Calculated properties

LaMgZnNbN4 [P31, no. 144] was studied in an independent-particle absorption spectrum (r2SCAN, shifted to HSE06's gap), where its calculated height of the onset of absorption above the band gap equals 0.51 eV, its birefringence at 589 nm equals 0.005 and its refractive index at 589 nm equals 2.64.
Within an independent-particle absorption spectrum (r2SCAN, shifted to HSE06's gap), Si3F10 [P-1] is found to have a calculated height of the onset of absorption above the band gap of 0.00 eV, a birefringence at 589 nm of 0.340 and a refractive index at 589 nm of 1.43.
Within an independent-particle absorption spectrum (r2SCAN, shifted to HSE06's gap), MoTe2 [R3m] (gap: HSE06, wavelength: 2000, thickness: 500) is found to have a calculated height of the onset of absorption above the band gap of 0.74 eV, a refractive index at 2000 nm of 4.14 and a birefringence at 2000 nm of 0.592. In experiments on MoTe2 (2H, P63/mmc), the refractive index is 4.9 (single crystal, in the basal plane, 77 K, long-wavelength limit, n-type). In experiments on MoTe2 (P63/mmc), the size of the birefringence is 1.54 (roughly, negative, for light of 1,550 nm, by spectroscopic ellipsometry, on exfoliated multilayer flakes).